{"compound": "MgZnSe2", "space_group": "R-3m", "system": "+1.12% shear strain between [11-20] and [0001]", "method": "r2SCAN", "remark": "doubtful", "electron band mass [m_e]": 0.24}
{"compound": "trigonal InAlN2", "space_group": "P3m1, No. 156", "method": "LDA", "harmonic mean of the directional hole effective masses [m_e]": 0.432}
{"compound": "B3 BeTe", "system": "+2.25% (001) biaxial strain", "method": "PET-OMAD-S (machine-learned potential)", "average κL at 300 K [W/mK]": 75.08, "lattice contribution to the thermal conductivity normal to the c axis at 300 K [W/mK]": 75.74, "phonon thermal conductivity along the c-axis at 300 K [W/mK]": 73.76, "average lattice thermal conductivity of the isotopically pure crystal at 300 K [W/mK]": 144.3}
{"compound": "WC-type NbN", "method": "r2SCAN", "volume per atom [Å3/atom]": 10.9, "expt.": "volume 10.44 Å³/atom (diffraction)"}
{"compound": "bct Sn", "space_group": "I4/mmm, No. 139", "method": "PBEsol", "θD from the mean sound velocity [K]": 109.6, "expt.": "Sn (I41/amd): Debye temperature 200 K (low-temperature value)"}
{"compound": "SrAlSiH", "space_group": "P3m1", "system": "-2.25% biaxial strain in the (0001) plane, other dimensions held", "method": "PBEsol", "theoretical energy gap [eV]": 0.49, "expt.": "unstrained SrAlSiH (P3m1): optical gap 0.63 eV (at an unstated temperature, by optical absorption)"}
{"compound": "monoclinic Ba2AlGaSi2H2", "space_group": "Cm, No. 8", "method": "PBEsol", "incompressibility [GPa]": 53}
{"compound": "tetragonal NbTiN2", "space_group": "P4/nmm, No. 129", "system": "at the lattice parameters of HfTiN2", "method": "PW91", "density of electronic states g(E) within roughly 0.2 eV on either side of the Fermi level [states/eV per atom]": 0.482}
{"compound": "rutile GeO2", "system": "under an applied pressure of 8 GPa", "method": "PBEsol", "volume per atom [Å3/atom]": 9.1, "expt.": "GeO2 (P42/mnm) at ambient pressure: volume 9.21 Å³/atom (diffraction)"}
{"compound": "tetragonal InGaB2N4", "space_group": "I-4, No. 82", "method": "PET-OMAD-S (machine-learned potential)", "remark": "without LO-TO splitting", "highest-frequency Γ mode without LO–TO splitting [cm^-1]": 845}
{"compound": "tetragonal GeSiO4", "space_group": "I-4, No. 82", "method": "PBE", "formation energy from the elements [eV atom⁻¹]": -2.09}
{"compound": "hexagonal AgCoO2", "space_group": "P63/mmc, No. 194", "system": "at the lattice parameters of AgInO2", "method": "PBEsol", "average nearest-neighbor distance ⟨dNN⟩ [Å]": 2.132, "average distance from the Co site to its 6 nearest neighbors [Å]": 2.091}